compound  space group  system  expt.  theory  remark  result
KMg4As3  P4/mmm  -  -  HSE06 hybrid DFT  -  calculated minimum vertical band gap 1.902 eV
YScO3  Pnma  -1% uniaxial strain along [001]  -  HSE06 hybrid DFT  -  calculated minimum vertical band gap 6.378 eV; median ħω of optical transitions 10.30 eV
tetragonal LaYO2Te  I4mm, tetragonal  -2.4% biaxial strain in (001), no Poisson relaxation  -  HSE06 hybrid DFT  -  calculated minimum vertical band gap 3.047 eV; m_h* (harmonic average over directions) 0.428 m0; strain energy E_s 16.99 meV/atom; average in-plane normal stress (+ tensile, − compressive) -5.787 GPa
tetragonal Cd2Be3Se5  I-4m2, tetragonal  -  -  HSE12s  -  calculated minimum vertical band gap 2.823 eV
Li2BeSiTe4  P1  +4.5% biaxial strain in the (001) plane  -  r2SCAN meta-GGA  -  calculated minimum vertical band gap 0.936 eV
rutile-type MgH2  -  -  -  PBEsol+D3(BJ)  -  calculated minimum vertical band gap 4.506 eV
In2Al3As3Sb2  Imm2  +1.5% biaxial strain in the (001) plane  -  HSE06 hybrid DFT  -  calculated minimum vertical band gap 1.025 eV; strain energy E_s 3.326 meV/atom; average in-plane normal stress (+ tensile, − compressive) 1.321 GPa
triclinic AlSe2  P-1, triclinic  fixed AlS2 cell  -  HSE06+D3  -  calculated minimum vertical band gap 2.075 eV; Hill shear modulus 12.24 GPa; E_VRH 32.65 GPa; Poisson's ratio (Voigt–Reuss–Hill average) 0.333
tetragonal Sr2Ca2Bi2Se  I4/mmm, tetragonal  -  -  HSE06 hybrid DFT  -  calculated minimum vertical band gap 0.884 eV; median ħω of optical transitions 3.074 eV
cubic CaTiF6  Fm-3m, cubic  fixed CaWF6 cell  -  HSE06 hybrid DFT  -  calculated minimum vertical band gap 6.841 eV
C6F15P  R-3  at 1.5 GPa  -  r2SCANh  -  calculated minimum vertical band gap 6.052 eV
CSe2  P42/mnm  at 3 GPa  -  SOGGA  -  calculated minimum vertical band gap 1.659 eV
cubic Li6PO5I  F-43m, cubic  +2% (001) biaxial strain  -  DD-PBE0  -  calculated minimum vertical band gap 8.136 eV
triclinic C6H6N4O2  P-1, triclinic  +3% (001) biaxial strain  -  HISS  -  calculated minimum vertical band gap 4.789 eV
monoclinic Sr2Li2TiSe5  C2/m, monoclinic  -  -  HSE06 hybrid DFT  -  calculated minimum vertical band gap 1.113 eV
trigonal ordered In0.125Ga0.375Al0.5N  P3m1, trigonal  +2.25% strain applied along the [0001] axis  -  GLLB-SC  -  calculated minimum vertical band gap 2.330 eV
hollandite TiO2  I4/m  -  TiO2 (anatase, I41/amd): smallest direct gap = 3.98 eV (experiment quoted from earlier work)  HSE06 hybrid DFT  -  calculated minimum vertical band gap 4.194 eV
triclinic Ge6TeSe3S2  P1, triclinic  -1% (001) biaxial strain  -  mBJ  -  calculated minimum vertical band gap 0.318 eV
monoclinic Mo3Si5Ge  C2, monoclinic  -  -  r2SCAN meta-GGA  doubtful: the gap is so narrow that the bands may be crossed or inverted  calculated minimum vertical band gap 0.630 eV
monoclinic Al3SiCP2N  Pm, monoclinic  -  -  HSE06 hybrid DFT  -  calculated minimum vertical band gap 1.444 eV
monoclinic SO3  P2_1/c, monoclinic  +2% strain applied along the [001] axis  -  GLLB-SC  -  calculated minimum vertical band gap 9.023 eV
triclinic Hg3GeO4  P1, triclinic  +1.5% (100) biaxial strain  -  HSE06+D3(BJ)  -  calculated minimum vertical band gap 3.265 eV
monoclinic AgCd2AlSe4  Cm, monoclinic  -1.5% strain applied along the [100] axis  -  HSE06 hybrid DFT  -  calculated minimum vertical band gap 1.262 eV; strain energy E_s 0.933 meV/atom; applied uniaxial stress (σ > 0 for tension) -0.699 GPa
CO2  R-3c  at 1 GPa  -  GW (G0W0 from r2SCAN)  -  calculated minimum vertical band gap 10.70 eV